{"formula": "CsNb3O2N4", "sg": "Immm", "xc": "r²SCAN+rVV10", "heat of formation [eV atom⁻¹]": -1.64}
{"formula": "CrN2Na", "sg": "I-42d, No. 122", "xc": "r2SCAN meta-GGA", "calculated energy gap [eV]": 0.00}
{"formula": "F7TbZr", "sg": "P2_1/m, No. 11", "xc": "DFT (PBE)", "heat of formation [eV atom⁻¹]": -3.92}
{"formula": "Ba2HfSe4", "sg": "I4/mmm", "xc": "HSE06 hybrid DFT", "calculated energy gap [eV]": 1.19}
{"formula": "BaS3Ti", "sg": "P6_3mc, No. 186", "xc": "HSE06 hybrid DFT", "calculated minimum direct energy gap [eV]": 0.62, "observed": "BaS3Ti (hexagonal room-temperature phase, P63cm): band gap = 0.3 eV (300 K, scanning tunnelling spectroscopy)"}
{"formula": "CoRhSiTi", "sg": "F-43m, No. 216", "xc": "r²SCAN+rVV10", "maximum local moment m_max [Bohr magnetons]": 1.59, "saturation magnetic polarisation Js [T]": 0.46, "abs((N_↑ − N_↓)/(N_↑ + N_↓)) at EF [%]": 100, "energy by which FM order is favored over the best competing order [meV per magnetic atom]": 32}
{"formula": "NaMn2CuAs2", "sg": "I41md", "xc": "r2SCAN meta-GGA", "energy above the lowest-energy combination of other phases [meV atom⁻¹]": 30}
{"formula": "cubic Na3SbSe4", "xc": "r²SCAN+rVV10", "ρ_calc [g/cm³]": 4.11, "energy above the lowest-energy combination of other phases [meV atom⁻¹]": -3, "cohesive energy [eV atom⁻¹]": 3.00}
{"formula": "AlCs2F7", "sg": "P4/mmm, No. 123", "xc": "r2SCAN meta-GGA", "ρ_calc [g/cm³]": 4.18, "energy above the lowest-energy combination of other phases [meV atom⁻¹]": 18, "cohesive energy [eV atom⁻¹]": 3.93}
{"formula": "CrGe2O6", "sg": "Cmmm, No. 65", "xc": "r²SCAN+U", "volume per atom [Å³/atom]": 9.4}
{"formula": "FMnO", "sg": "P4_12_12, No. 92", "xc": "a learned potential, which relaxed it where DFT didn't", "V (MLIP-relaxed) [Å³/atom]": 10.56, "formation energy of the structure optimised solely with a machine-learnt potential [eV atom⁻¹]": -2.359, "energy above the hull after geometry optimization with a machine-learning force field alone [meV atom⁻¹]": 52}
{"formula": "Al2Se3", "sg": "Cmc2_1, No. 36", "xc": "HSEsol", "volume per atom [Å³/atom]": 24.7, "observed": "Al2Se3 (Cc): volume = 24.63 Å³/atom (diffraction)"}